Calculations on Br2 Cl1 H1 Rb4 in P2/m with DFT (LDA) yield a minimum optical phonon frequency ω_min at the Γ point (imaginary modes negative) of 31.76 cm^-1.
Calculations on C4 Ge1 Si3 Sn2 in R3m with hybrid DFT (HSE06) yield a cell volume per atom of 14.4 Å3/atom.
With DFT-PBEsol, we obtain for Be1 Cu1 P1 in F-43m an electron effective mass of 0.43 m_e.
Calculations on stannite Cu2ZnSnS4 with DFT (r2SCAN) yield a calculated band-gap energy of 0.33 eV.
Calculations on O4 V1 Y1 in P2/c with DFT (r2SCAN) yield a cell volume per atom of 11.7 Å3/atom. As measured, O4 V1 Y1 (I41/amd) has a volume of 13.28 Å³/atom (diffraction).
Calculations on Cu1 P1 Y1 in P-62m (using the YRuP cell parameters) with r2SCAN+SOC yield an average DOS within approximately ±0.2 eV of the Fermi level of 0.774 states/eV per atom.
Calculations on Ni2 Te1 Y2 in P-6m2 ((0001) in-plane biaxial strain of -2%) with DFT (r2SCAN) yield a lattice strain Δd/d0 of the (0001) planes of 1.637 %.
Calculations on Be2 Mg1 S2 Se2 Zn1 in P2 with DFT-PBEsol yield an electron effective mass of 0.37 m_e.